Cu2InAlSe4 [No. 121] by DFT (r2SCAN) (remark: without LO-TO splitting) -> maximum zone-center phonon frequency (no LO-TO splitting) 368 1/cm
CaAgAsO4 [No. 63] by DFT (r2SCAN) (remark: without LO-TO splitting) -> maximum zone-center phonon frequency (no LO-TO splitting) 855 1/cm
LaMnN2 [No. 59] by DFT (r2SCAN) (remark: without LO-TO splitting) -> maximum zone-center phonon frequency (no LO-TO splitting) 628 1/cm
Sn3(P2O7)2 [No. 14] by DFT (r2SCAN) (remark: without LO-TO splitting) -> maximum zone-center phonon frequency (no LO-TO splitting) 1183 1/cm
ZrGeO4 (zirconium germanate) [No. 141] by DFT (r2SCAN) (remark: without LO-TO splitting) -> maximum zone-center phonon frequency (no LO-TO splitting) 908 1/cm [experimental value: ZrGeO4 (I41/a): highest zone-centre phonon 802 cm⁻¹ (powder, Raman spectroscopy)]
KCu2NbS4 [No. 40] by DFT (r2SCAN) (remark: without LO-TO splitting) -> maximum zone-center phonon frequency (no LO-TO splitting) 445 1/cm
Cd4Be3Si3O12S [No. 218] by DFT (r2SCAN) (remark: without LO-TO splitting) -> maximum zone-center phonon frequency (no LO-TO splitting) 1021 1/cm
AgInSnSe4 [No. 82] by r²SCAN+rVV10 (remark: without LO-TO splitting) -> maximum zone-center phonon frequency (no LO-TO splitting) 239 1/cm